Na2 Pb2 S3 (C2/m, #12) / evGW@r2SCAN / theoretical band-gap energy: 2.4 eV
Sn3SiO8 (Cmmm), on the lattice of Sn3GeO8 / EV93 / theoretical band-gap energy: 1.3 eV
Ag1 Ni4 (R$\bar{3}$m, #166) / HISS / theoretical band-gap energy: 0.0 eV
Ga2Al3Sb5 (R3m), at 4 GPa / HSE06 / theoretical band-gap energy: 1.5 eV
Ba1 Ir2 O6 (P$\bar{3}$1m, #162) / LDA / theoretical band-gap energy: 0.0 eV
ordered Cs$_2$Te$_{0.5}$Se$_{0.5}$S$_2$ (Cm, #8) / DD-r2SCANH / theoretical band-gap energy: 3.0 eV
Ba2ZnSn (Fm-3m) / LDA / theoretical band-gap energy: 0.0 eV
Cd1 Mg1 S3 Zn1 (Imm2, #44) / r2SCAN / theoretical band-gap energy: 2.5 eV
Cd5SSe3Te (R3m) / GW (G0W0@r2SCAN) / theoretical band-gap energy: 0.9 eV
CaB2HfO6 (R-3c), -1.2% biaxial strain in the (0001) plane / PBE0+SOC / theoretical band-gap energy: 7.7 eV
CdHg2STe2 (P3m1) / HSE06 / theoretical band-gap energy: 0.2 eV
AlB2-type NbB2 (P6/mmm) / HSE06 / theoretical band-gap energy: 0.0 eV; vs expt.: band gap 0 eV (a metal, no gap)
Cd1 Pb1 Se1 Te1 (P3m1, #156), at 3 GPa / HSEsol / theoretical band-gap energy: 0.2 eV
Ag1 Li1 O4 S1 (I$\bar{4}$, #82) / DD-RSH-CAM / theoretical band-gap energy: 7.8 eV
C2 Ga1 Zn1 Zr4 (P$\bar{6}$m2, #187) / HSE03 / theoretical band-gap energy: 0.0 eV
As1 Sc3 Se3 Te3 (R3m, #160) / HSE06+D3(BJ) / theoretical band-gap energy: 0.7 eV
Cd2 Pb1 Se1 Te2 (Cm, #8), -1.5% uniaxial strain along [010] / HSEsol / theoretical band-gap energy: 1.8 eV
Bi1 Br2 H1 (P6$_3$/mmc, #194) / CAM-B3LYP / theoretical band-gap energy: 3.9 eV
tetraarsenic pentasulfide (As$_4$S$_5$) (P2$_1$, #4) / HSE06+D3(BJ) / theoretical band-gap energy: 2.5 eV
Cd1 F2 I2 Rb2 (I4/mmm, #139), -1.5% biaxial strain in the (001) plane, other dimensions held / HSE06 / theoretical band-gap energy: 3.6 eV
C6 Si2 Ta1 W3 (P3m1, #156) / PBEsol / theoretical band-gap energy: 0.0 eV
Cu3 Li1 S1 Se1 (P3m1, #156) / HSE06 / theoretical band-gap energy: 1.8 eV
ordered CdSe$_{0.5}$Te$_{0.5}$ (R3m, #160), +2% uniaxial strain along [0001] / ωB97X / theoretical band-gap energy: 4.9 eV
Sn8S3SeTe4 (R-3m), on the lattice of Pb8S3SeTe4 / HSE06 / theoretical band-gap energy: 0.3 eV